Computed values

Formula & Symmetry & System & Method & Remark & Result & experimental value \\
\hline
GaBP$_2$ & R3m, no. 160 & (0001) biaxial strain, ε$_∥$ = +2%, ε$_⊥$ = 0 & HSE06@PBE & - & calculated band gap 1.40 eV & - \\
CoRuAl$_2$ & P4/mmm, no. 123 & -3% uniaxial strain parallel to [001] & MACE-MPA-0 (machine-learned potential) & - & energy relative to the unstrained cell 12.02 meV/atom; uniaxial stress, positive in tension -10.66 GPa & - \\
CsLuTi2O6 & P4/mmm & - & DFT (PBE) & - & volume 12.3 Å³ per atom & - \\
Ca$_2$TiPbO$_6$ & P4/mmm, no. 123 & - & MACE-MPA-0 (machine-learned potential) & without LO-TO splitting & top optical phonon 773 cm⁻¹ & - \\
BN & F-43m & - & hybrid DFT (HSE06) & - & calculated smallest direct gap 10.60 eV & BN (hexagonal (layered), P63/mmc): smallest direct gap = 6.42 eV (film, 300 K, photocurrent excitation spectroscopy) \\
SnPbSeTe & Pmn2$_1$, no. 31 & under 3 GPa pressure & TASK & - & mean electron mass 0.20 electron masses & - \\
CsHgAs$_3$O$_6$ & R3, no. 146 & - & HSE06@PBE & - & calculated band gap 2.75 eV & - \\
LaBi$_2$ScO$_6$ & R3, no. 146 & - & DFT (PBE) & - & density 7.258 g/cm³; mean distance to the nearest neighbour 2.213 Å; lattice constant a 6.039 Å; lattice constant c 15.16 Å; mean distance from the Sc site to its 6 nearest neighbours 2.176 Å & - \\
RbAu3S2 & C2/m & -1.5% uniaxial strain along [010] & DFT (r2SCAN) & - & longest distance from S to its first shell of neighbours 2.319 Å; mean transverse strain 0.189 % & - \\
AlAsO4 & I-4 & -1.6% biaxial strain in the (001) plane & DFT (PBE) & - & mean electron mass 0.63 electron masses & - \\
rock-salt ZnS & - & - & DFT (PBEsol) & - & longitudinal speed of sound in a polycrystal 5.763 km/s; transverse speed of sound in a polycrystal 3.187 km/s; elastic Debye temperature 421.4 K & ZnS (F-43m): transverse speed of sound = 2.78 km/s (from the shear modulus and density); ZnS (phase not stated): longitudinal speed of sound = 5.51 km/s; ZnS (β (cubic), F-43m): Debye temperature = 340 K (single crystal) \\
Hf6ZrN7 & C2/m & +1.6% biaxial strain in the (001) plane & DFT (r2SCAN) & - & volume 11.8 Å³ per atom & - \\
Pb2C & Imm2 & at 4 GPa & DFT (PBEsol) & - & density of states within about 0.2 eV of the Fermi level 0.336 states/eV per atom & - \\
AgAuS & Cmcm & - & DFT (PBEsol) & doubtful & mean distance to the nearest neighbour 2.405 Å & - \\
corundum V$_2$O$_3$ & R$\bar{3}$c, no. 167 & - & DFT (LDA) & - & net moment 0.42 μB per atom & - \\
SnSi$_9$ & I$\bar{4}$, no. 82 & - & DFT (PBE) & - & bulk modulus 81 GPa & - \\